Computed values

ordered Mg0.25Cd0.75S (Amm2, No. 38), ε_[001] = -4.5%, uniaxial by DFT-PBE → volume 25 Å3/atom
Fe2Ni (I4/mmm), at 3 GPa by DFT-PBE → volume 11 Å3/atom
HfSnO4 (Cmmm, No. 65), ε_[010] = -1.5%, uniaxial by SCAN → volume 12 Å3/atom
Pt3Ni3Al2 (Pmmm), +0.8% biaxial strain in the (001) plane by PET-OMat-S (machine-learned potential) → volume 13 Å3/atom
Pt5Pd3Si8 (Pm, No. 6), at 4.5 GPa by DFT-PBEsol → volume 14 Å3/atom
wurtzite GaP (P63mc) by DFT (LDA) → volume 20 Å3/atom [lab value: GaP (F-43m): volume = 20.24 Å³/atom (diffraction)]
ordered W0.5Mo0.5 (Pmm2, No. 25) by PET-OMAD-S (machine-learned potential) → volume 16 Å3/atom
CSi7 (Amm2, No. 38), at 1.5 GPa by DFT-PBEsol → volume 17 Å3/atom
face-centered cubic cobalt metal by r²SCAN+rVV10 → volume 11 Å3/atom [lab value: volume = 11.13 Å³/atom (diffraction)]
trigonal yttrium oxide fluoride by PET-OMat-S (machine-learned potential) → volume 13 Å3/atom [lab value: volume = 13.10 Å³/atom (diffraction)]
diarsenic triselenide (R-3m, No. 166) by PBE+D3 → volume 24 Å3/atom [lab value: As2Se3 (P21/c): volume = 25.93 Å³/atom (diffraction)]
B20 cobalt monosilicide by GFN1-xTB (tight binding) → volume 11 Å3/atom
ThAl (Cmcm, No. 63), ε_[100] = +1.2%, uniaxial by DFT-r2SCAN → volume 27 Å3/atom
Sn3Si5 (P-43m) by DFT-PBEsol → volume 25 Å3/atom
AlB3N4 (Imm2, No. 44), at 0.5 GPa by PBE+D3(BJ) → volume 10 Å3/atom
Fe2CoNi (I-4m2, No. 119), ε_[110] = -1.2%, uniaxial by PET-OMat-S (machine-learned potential) → volume 11 Å3/atom
ordered In0.4Ga0.6As (R3m, No. 160) by MACE-MPA-0 (machine-learned potential) → volume 26 Å3/atom
Zn3TlPAs2 (P-6m2), -0.5% biaxial strain in the (0001) plane by optB88-vdW → volume 23 Å3/atom
ordered Zr0.5Ti0.5Si (Pmc21, No. 26), ε_[100] = -2%, uniaxial by CHGNet 0.3.0 (machine-learned potential) → volume 16 Å3/atom
ordered AlP0.6As0.4 (I-4m2, No. 119) by GFN1-xTB (tight binding) → volume 21 Å3/atom
MgCd3Zn2Te6 (P3m1, No. 156) by BLYP → volume 36 Å3/atom
MgZn5O6 (P3m1, No. 156), -3% equibiaxial strain in (10-10) by PET-OMAD-S (machine-learned potential) → volume 12 Å3/atom
ordered AgCl0.6I0.4 (Immm, No. 71), +2% equibiaxial strain in (001) by PET-OMat-S (machine-learned potential) → volume 25 Å3/atom
Co2Pd (P-3m1, No. 164), ε_[0001] = +1.5%, uniaxial by MEAM (force field) → volume 13 Å3/atom
ordered In0.5Sc0.5N (P3m1, No. 156) by DFT-PBE → volume 15 Å3/atom
Sr2NbSnO6 (Fm-3m, No. 225) by MACE-MPA-0 (machine-learned potential) → volume 14 Å3/atom
Ti2Nb3N5 (C2/m, No. 12), ε_[100] = +2%, uniaxial by DFT-r2SCAN → volume 10 Å3/atom
TiSiC2 (P3m1, No. 156), +2.4% equibiaxial strain in (0001) by PET-OMAD-S (machine-learned potential) → volume 12 Å3/atom
ordered Zr0.25Ti0.75N (C2/m, No. 12) by PET-MAD-S 1.6 (machine-learned potential) → volume 10 Å3/atom
SnSi5Ge6 (Pmm2, No. 25) by DFT-PBEsol → volume 22 Å3/atom
Cu4In3ScO8 (C2/m, No. 12) by MACE-MPA-0+D3(BJ) (machine-learned potential) → volume 14 Å3/atom
LiIn2 (P-3m1) by DFT-r2SCAN → volume 23 Å3/atom